Computed values

According to r²SCAN, tetragonal WTiO4 (I41md) has a ΔE_f of -2.62 eV atom⁻¹. At the rVV10 level, a Sb atom occupying a Se lattice site (next to 1 Cr and 2 V) in rhombohedral V3CrSe8 (R-3m) (1 out of 16) (remark: doubtful) shows a unit cell dimension a of 6.806 Å, a cell parameter along the c axis of 19.23 Å, a mean dopant-site bond length (CN = 3) of 2.808 Å and a relative change in mean atomic volume of 1.593 %. According to HSE06, neutral antisite S on the Se sublattice in rhombohedral MgZn5S5Se (R3m) (48 atoms per supercell) has a theoretical largest energy gap near the Fermi level of 2.855 eV and a theoretical gap between the highest occupied and lowest unoccupied levels of 2.855 eV. At the MS-PBEl level, a Fe atom occupying a Ni lattice site in tetragonal NiZnGa (P42/mmc) (Fe doping level: 12.5%) shows a density of states within about 0.4 eV of the Fermi energy of 0.379 states/eV per atom. According to PET-OMAD-S (machine-learned potential), tetragonal V5Cr4Ni (P4/mmm) has an atomic volume of 11.9 Å^3/atom. According to PBEsol, a neutral vacancy on the O sublattice (site 4 of 8) in monoclinic Cd3Ga2HfO8 (Cm) (28-site supercell, all Δμ = 0 relative to the elemental phases) has an E_f of 2.36 eV. According to rVV10, a Zn atom occupying a Ni lattice site in O1-NiO2 (P-3m1) (Zn doping level: 16.7%) has a net μ_spin per cell of 2 Bohr magnetons and a maximum site-projected spin moment of 0.233 Bohr magnetons. According to r²SCAN, an As atom occupying an O lattice site (3-fold site) in M-YTaO4 (1 out of 16) has a net μ_spin per cell of 1 Bohr magnetons. According to HSE06, S substituting for O (site 6 of 8) in BiNbO4 (P-1) (1 in 16) has a theoretical largest energy gap near the Fermi level of 3.464 eV and a theoretical gap between the highest occupied and lowest unoccupied levels of 3.464 eV. Experiment gives undoped BiNbO4 (P-1) a band gap of 3.36 eV (powder, diffuse reflectance). According to r²SCAN, a (010)-oriented monoclinic BaPdO3 surface (C2/m) (thickness t = 8.4 Å) has a valence band maximum below the vacuum level of 5.15 eV. According to AM05, an Au atom occupying a Ni lattice site (site 1 of 2) in tetragonal Ni2CuAl (I-4m2) (1 out of 16) has a density of states within about 0.4 eV of the Fermi energy of 0.694 states/eV per atom. At the HSE06 level, a (11-20)-oriented hexagonal CsY2TlSe4 surface (P-6m2) (thickness t = 8.3 Å) shows an EA of 2.05 eV. At the PET-OMat-S (machine-learned potential) level, rhombohedral Mg4RhPd2Au (R-3m) (remark: without LO-TO splitting) shows a highest optical phonon frequency at Γ of 286 cm-1. At the PET-OMat-S (machine-learned potential) level, rhombohedral Ta2W3Mo2 (R-3m) shows a ΔE_f of -0.12 eV atom⁻¹. According to PBEsol, monoclinic Hf2CuGe (P21/m) has a density of states within about 0.2 eV of the Fermi energy of 0.782 states/eV per atom. According to r²SCAN+D3(BJ), neutral antisite Te on the Se sublattice (site 7 of 7) in trigonal ordered Ga0.875Al0.125Te0.125Se0.875 (P3m1) (48 atoms per supercell) has an avg. 1NN radial relaxation around the defect (+ outward, − inward) of 0.102 Å and a maximum host-atom displacement Δr_max of 0.104 Å. At the TM level, a Sn atom occupying an Al lattice site (site 2 of 2) in orthorhombic Sr3LaTaAl3O12 (Amm2) (1 out of 6) (remark: doubtful: it includes the strain energy of another functional's geometry) shows a substitution energy E_sub of 2.26 eV. At the r²SCAN level, a Cr atom occupying a Ge lattice site in monoclinic GeCu2O4 (C2/c) (1 out of 4) (remark: doubtful) shows a substitution energy E_sub of -0.64 eV. At the r²SCAN+D3(BJ) level, a neutral vacancy on the Al sublattice (site 3 of 4) in trigonal ordered Ga0.5Al0.5Te0.5Se0.5 (P3m1) (48 atoms per supercell) (remark: doubtful) shows a net μ_spin per cell of 0.375 Bohr magnetons and a maximum site-projected spin moment of 0.029 Bohr magnetons. According to r²SCAN, tetragonal CoPtCuAl5 (P4mm) has a total magnetic moment per atom of 0.10 Bohr magnetons per atom. At the r²SCAN level, a (100)-oriented monoclinic Ag8In3 surface (C2/m) (thickness t = 4.5 Å) shows a theoretical band-gap energy of 0.00 eV. According to r²SCAN, a (001)-oriented monoclinic Ca2Pd2Au3 surface (C2/m) (thickness t = 19.2 Å) has a γ_surf of 1.13 J/m^2. At the mBEEF level, HfNb5Pd4Al6 (Amm2) shows a density of states within about 0.4 eV of the Fermi energy of 0.533 states/eV per atom. At the PBEsol level, a Ga atom occupying a Sn lattice site (8-fold site) in rhombohedral Co3Sn2Se2 (R-3m) (1 out of 8) shows a density of states within about 0.4 eV of the Fermi energy of 0.645 states/eV per atom, a spin polarisation near the Fermi level of 4.73 % and a maximum site-projected spin moment of 0.219 Bohr magnetons.